crystal; symmetry; case; experimental value; functional; remark; result
(001) Nb₄VBi₂ surface; No. 139; slab: large; -; r2SCAN meta-GGA; -; r²SCAN adsorption energy of H 0.49 eV
BaLaTi₂N₄; No. 99; -; -; r2SCAN meta-GGA; -; bulk modulus 142 GPa
fergusonite LaNbO4; C2/c; -; optical gap = 4.35 eV (from a fit that allows for excitons, at an unstated temperature, by diffuse reflectance, on a powder); HSE06 hybrid DFT; -; calculated bandgap energy 5.37 eV
LaCoGa; No. 129; -; -; r2SCAN meta-GGA; -; "density 6.84 g cm⁻³; ΔE vs. competing phases 48 meV atom⁻¹; cohesive energy 4.24 eV atom⁻¹; electronic density of states at the Fermi level N(EF) 0.67 per eV per atom"
Bi2Sb2S3; R-3m; -; -; r2SCAN+rVV10; -; heat of formation -0.29 eV atom⁻¹
fergusonite YNbO₄; No. 15; Coᵢ; -; the study of a defect (r2SCAN, against HSE06's band edges); -; "defect formation energy at mid-gap under the most favorable growth conditions 1.30 eV; interstitial incorporation energy of cobalt from its elemental phase, with the Fermi level at the centre of the band gap 1.30 eV"
(100) SrLaMg₂O₃F₃ surface; No. 26; -; -; r2SCAN meta-GGA; may be polar; surface energy 1.65 J/m²
Rb₆Cu₃Mn₂TaSe₄S₈; No. 70; -; -; r2SCAN meta-GGA; -; "modulus of rigidity 10 GPa; modulus of elasticity 25 GPa"
FeSn(BO₃)₂; No. 148; -; -; r2SCAN+U; -; heat of formation -2.26 eV atom⁻¹
HgZn3S4; Pmn21; (110) surface; -; r2SCAN meta-GGA; -; surface energy 0.40 J/m²
(114) YPd₂In surface; No. 139; slab: large; -; BEEF-vdW, on RPBE's structures; -; "H adsorption energy (BEEF-vdW) -0.24 eV; BEEF-vdW adsorption energy of CO -1.19 eV; ΔΔE_ads(H − CO) from DFT with BEEF-vdW 0.95 eV"
ramsdellite MnO₂; -; -; MnO2 (pyrolusite, P42/mnm): bulk modulus = 260 GPa (isothermal); r2SCAN+U; -; bulk modulus 148 GPa
(101̄0) KBaPdTaO₆ surface; No. 186; -; -; r2SCAN+rVV10; -; IP 5.31 eV
NiHg₂S; No. 160; -; -; r2SCAN meta-GGA; -; "density 9.78 g cm⁻³; ΔE vs. competing phases 134 meV atom⁻¹; cohesive energy 2.24 eV atom⁻¹; electronic density of states at the Fermi level N(EF) 0.31 per eV per atom"
Fe8SnSe18; P21/c; -; -; r2SCAN+rVV10; -; bulk modulus 114 GPa
B2 NiBe; -; -; -; r2SCAN meta-GGA; -; heat of formation -0.46 eV atom⁻¹
Ta8Ni33Te8; P4mm; -; -; r2SCAN meta-GGA; -; calculated bandgap energy 0.00 eV
NiTi₂Te₄; No. 13; -; -; r2SCAN meta-GGA; -; "largest atom-resolved magnetic moment 0.69 μ_B; saturation magnetisation μ_0M_s 0.01 T; abs(P(EF)) 54 %; energy change from FM to the most stable non-FM ordering -11 meV per magnetic atom"
ScRhSi; No. 62; -; -; r2SCAN meta-GGA; -; bulk modulus 159 GPa
Ca₄HfZr₃S₁₂; No. 146; -; -; r2SCAN meta-GGA; -; "density 3.47 g cm⁻³; ΔE vs. competing phases 34 meV atom⁻¹; cohesive energy 5.39 eV atom⁻¹"
Sr₇EuMg₈O₁₆; No. 6; -; -; r2SCAN meta-GGA; the magnetic order is undecided; "largest atom-resolved magnetic moment 6.69 μ_B; saturation magnetisation μ_0M_s 0.19 T; energy change from FM to the most stable non-FM ordering 0.0 meV per magnetic atom"
beta-Zn₂V₂O₇; -; -; -; r2SCANh; -; "calculated smallest direct gap 3.59 eV; density 4.31 g cm⁻³; ΔE vs. competing phases 24 meV atom⁻¹"
Mn₂Fe₆GeAs₇; No. 6; -; -; r2SCAN meta-GGA; -; average volume per atom 14.6 Å3/atom
(112̄0) Ag₅Sb₄O₁₂ surface; No. 160; -; -; r2SCAN meta-GGA; -; surface energy 0.87 J/m²